DFT results

modified Tersoff (force field) run on BC8 elemental silicon, at 4 GPa finished: average volume per atom = 17.4 A^3/atom [measured: Si (Ia-3) at ambient pressure: volume 18.26 Å³/atom (diffraction)]
PBEsol run on PbCuAsO4 (No. 2) finished: average volume per atom = 15.1 A^3/atom
r2SCAN run on TiV4O8 (No. 12) (remark: not the ground state) finished: average volume per atom = 10.8 A^3/atom
PET-MAD-S 1.6 (machine-learned potential) run on Ag2Sc3Cd (No. 123) finished: average volume per atom = 20.6 A^3/atom
HSE06 run on InAlP2 (P-4m2), at 1.5 GPa finished: average volume per atom = 22.5 A^3/atom
HSE06+D3 run on rhombohedral S (R-3), at 2 GPa finished: average volume per atom = 21.7 A^3/atom [measured: S (R-3) at ambient pressure: volume 23.56 Å³/atom (183 K, diffraction)]
r2SCAN+rVV10 run on palmierite-type Nb2Ba3O8 finished: average volume per atom = 17.1 A^3/atom [measured: volume 17.29 Å³/atom (diffraction)]
PET-OMat-S (machine-learned potential) run on RuTa3 (No. 71) finished: average volume per atom = 17.0 A^3/atom
PBEsol run on CaK2I3Br (No. 8) finished: average volume per atom = 37.6 A^3/atom
r2SCAN+D3(BJ) run on SrLu2S2H4 (I4/mmm), -0.5% uniaxial strain along [100] finished: average volume per atom = 14.3 A^3/atom
PBEsol run on ordered Ba0.5Sr0.5GaAl (No. 99) finished: average volume per atom = 25.6 A^3/atom
WC run on zirconium disilicide (No. 139) finished: average volume per atom = 16.3 A^3/atom [measured: ZrSi2 (Cmcm): volume 16.71 Å³/atom (diffraction)]
PBEsol run on Ag2YMg (No. 225) finished: average volume per atom = 20.5 A^3/atom
PBEsol run on GaYO2S (No. 99) finished: average volume per atom = 15.2 A^3/atom
HSE06 run on ordered GeS0.2Se0.6Te0.2 (No. 107) finished: average volume per atom = 23.3 A^3/atom
HSE06 run on ordered Cd0.25Zn0.75Se0.75Te0.25 (No. 156) finished: average volume per atom = 26.0 A^3/atom